Computed values

ScIn3O6 in R3, on the lattice of YIn3O6 by r2SCAN meta-GGA -> static ε_r 16.1
Ag3S3SeTa in R3m by r2SCAN meta-GGA -> m_e* 0.52 m0
cuprite (Cu2O) by DFT-LDA -> mean atomic volume 12.1 Å^3/atom [lab value: volume 12.97 Å³/atom (diffraction)]
yttrium platinum phosphide YPt3P in P4mm by AM05 -> electronic density of states near the Fermi level (within about 0.4 eV) 0.471 states/eV per atom
barium tantalum oxide Ba3Ta2O8 in R-3m by DFT (PBEsol) (remark: without LO-TO splitting) -> top zone-centre optical mode 868 cm-1
Ca3LaAl8 intermetallic in P3m1 by r2SCAN-L -> electronic density of states near the Fermi level (within about 0.4 eV) 0.515 states/eV per atom
Ti3FeAl4 intermetallic in P4/mmm by DFT (PBEsol) (remark: without LO-TO splitting) -> top zone-centre optical mode 357 cm-1
V4WRu in Cmmm by MS-PBEl -> electronic density of states near the Fermi level (within about 0.2 eV) 0.494 states/eV per atom
Pb2ZnSSe2 in P-3m1 by DFT (PBEsol) -> elastic stiffness c33 95.74 GPa, elastic stiffness c44 27.57 GPa, Hill-averaged Poisson ratio 0.371, aggregate compressional wave velocity V_P 3.360 km s⁻¹, polycrystalline shear wave velocity 1.524 km s⁻¹, θ_D from elastic constants 177.6 K
Nb3Mo intermetallic in Immm by r2SCAN meta-GGA -> lowest zone-center optical phonon frequency (negative if imaginary) 167.0 cm-1
Mg2BiN in R-3m by DFT (PBEsol) -> electronic density of states near the Fermi level (within about 0.2 eV) 0.121 states/eV per atom
CaMgY4O8 in Amm2 by DFT (PBEsol) -> direction-averaged optical dielectric constant 4.223, orientationally averaged refractive index in the long-wavelength limit 2.055